{"formula": "Ca2SbTaO6", "sg": "I4/m", "xc": "r2SCAN+D3(BJ)", "direction-averaged hole mass m_h (harmonic mean) [m_e]": 0.369}
{"formula": "Lu2CdS4", "sg": "Fd-3m", "xc": "HSE06@PBE", "computed smallest direct gap [eV]": 2.129, "experiment": "band gap 2.5 eV (powder, 300 K, optical)"}